Compound & Space group & Case & Functional & Result & lab value \\
\hline
Cs3BP2 & Immm & - & PBE & net magnetization 0.00 μB/atom & - \\
Mg(OH)2 & Fdd2 & - & r²SCAN+rVV10 & cell volume per atom 7.3 Å³ per atom & Mg(OH)2 (P-3m1): volume 8.15 Å³/atom (diffraction) \\
Be9BO9N & Cm & - & r2SCAN & theoretical density 3.05 g/cm^3; E_coh per atom 6.26 eV atom⁻¹ & - \\
MgTeO3 & P63mc & - & PBE & formation energy per atom -1.71 eV atom⁻¹ & - \\
KMnVO4 & P-3 & - & r²SCAN+U & net magnetization 0.00 μB/atom & - \\
NbI3 & P63/mcm & - & HSE06 & formation energy per atom -0.66 eV atom⁻¹ & - \\
Li2O2 & P-6m2 & - & r2SCAN & theoretical density 2.33 g/cm^3; energy above the convex hull of competing phases 31 meV/atom; E_coh per atom 3.71 eV atom⁻¹ & Li2O2 (P63/mmc): density 2.31 g/cm³ \\
Cs2Se & Fm-3m & - & HSE06 & calculated electronic band gap 2.62 eV & - \\
SnTaO2F3 & P21/m & no spin & r²SCAN+rVV10 & formation energy per atom -2.84 eV atom⁻¹ & - \\
Cs2Ag3ZrF12 & R-3m & - & r2SCAN & theoretical density 4.34 g/cm^3; energy above the convex hull of competing phases 43 meV/atom; E_coh per atom 3.93 eV atom⁻¹ & - \\
Sr2LaBi2F13 & Cm & no spin & PBE & cell volume per atom 15.5 Å³ per atom & - \\
HfOS & P4/nmm & - & r2SCAN & net magnetization 0.00 μB/atom & - \\